1. wurtzite HgSe [P63mc]: DFT (PBEsol) volume 29.1 A^3/atom; vs experiment: HgSe (F-43m): volume = 27.98 Å³/atom (diffraction)
2. Al1 Li1 O8 W2 [P2]: DFT (PBE) lowest ω_opt(Γ) (< 0 if imaginary) 96.65 cm^-1
3. Si2 Ta1 Ti1 [P6̄m2]: MACE-MPA-0 (machine-learned potential) Hill shear modulus 33.74 GPa, VRH-averaged elastic modulus E 92.68 GPa, Poisson's ratio (Voigt–Reuss–Hill average) 0.374, aggregate compressional wave velocity VP 4.674 km/s, transverse elastic wave velocity in the polycrystal 2.100 km/s, elastic Debye temperature θD 283.0 K
4. Ca2CdZnO4 [P4/mmm]: optB88-vdW formation energy -2.40 eV atom⁻¹
5. Ni2 Ti1 Zn1 [Fm3̄m]: DFT-LDA compression modulus 197 GPa
6. Se2 Zr1 [P3̄m1]: optB88-vdW (remark: without LO-TO splitting) highest-frequency Γ mode without LO–TO splitting 240 cm^-1
7. ordered Ta₀.₂₅Nb₀.₇₅N [R3̄m], at 2.5 GPa: DFT (r2SCAN) volumetric strain -0.746 %
8. C1 Ge1 Li4 O6 [C2]: DFT (PBEsol) formation energy -1.91 eV atom⁻¹
9. VMoO5 [P4/n]: rev-vdW-DF2 computed VBM–CBM gap 0.00 eV; vs experiment: optical gap = 0.9 eV (direct allowed extrapolation, lower of two edges, photoacoustic spectroscopy)
10. HfZrN2 [P-6m2]: DFT (PBEsol) volume 11.6 A^3/atom
11. N4 Zr3 [I4̄3d]: PBE0@PBE computed Eg^dir 3.566 eV; vs experiment: N4 Zr3 (cubic Th3P4 type, I-43d): band gap = 1.6 eV (direct; spectroscopy combined with theory, soft X-ray spectroscopy)
12. Al3 B8 Mg1 [Pmmm], +3.6% biaxial strain in the (001) plane, other dimensions held: DFT (PBE) density of states within about 0.4 eV of the Fermi energy 0.126 states/eV per atom, strain energy 30.27 meV per atom, average in-plane stress (tensile positive) 14.24 GPa
13. ordered PtGe₀.₁₂₅Si₀.₈₇₅ [Cm], +1% biaxial strain in the (010) plane: DFT (PBE) volume 15.7 A^3/atom
14. Al3 Li1 [I4/mmm]: DFT-LDA density of states within about 0.2 eV of the Fermi energy 0.344 states/eV per atom, mean Fermi velocity ⟨vF⟩ 10.71 10⁵ m/s
15. Al4 Fe1 Hg1 Se8 [F4̄3m], +2.25% biaxial strain in the (001) plane: hybrid DFT (HSE06) largest local spin magnetic moment μ_spin 3.538 Bohr magnetons
16. InGaP2 [P3m1], +3% uniaxial strain along [11-20]: HSE06@PBE computed Eg^dir 1.196 eV; vs experiment: unstrained InGaP2 (alloy, F-43m): band gap = 1.9 eV (295 K)
17. Ga1 P1 Se4 [I4̄], -3.6% biaxial strain in the (001) plane, other dimensions held: DFT (PBE) hole conductivity effective mass (directional harmonic mean) 0.606 m_0, strain energy 8.417 meV per atom, average in-plane stress (tensile positive) -1.406 GPa
18. O6 Sn2 Ti1 Zr1 [P4mm], at 8 GPa: PET-MAD-S 1.6 (machine-learned potential) volume 12.8 A^3/atom
19. Cr3 Ge1 [Pm3̄n], +2% biaxial strain in the (001) plane, other dimensions held: DFT (r2SCAN) computed VBM–CBM gap 0.00 eV; vs experiment: unstrained Cr3 Ge1 (A15, Pm-3n): band gap = 0 eV (a metal, no gap)
20. Mo1 Si6 W2 [C222]: DFT (r2SCAN) compression modulus 232 GPa
21. Co1 Cu3 [Cmme]: vdW-DF formation energy 0.06 eV atom⁻¹
22. Au1 Pt7 [Fm3̄m]: PET-OMat-S (machine-learned potential) volume 15.8 A^3/atom
23. ordered Al₀.₂₅In₀.₇₅P [P4̄3m], +2% uniaxial strain along [110]: DFT (r2SCAN) lowest ω_opt(Γ) (< 0 if imaginary) 70.73 cm^-1, one-third of the trace of the high-frequency dielectric tensor 9.008, orientationally averaged refractive index in the long-wavelength limit 3.001
24. Mn2 O6 Ti1 Zr1 [R3], -1.5% biaxial strain in the (0001) plane: LAK largest local spin magnetic moment μ_spin 4.406 Bohr magnetons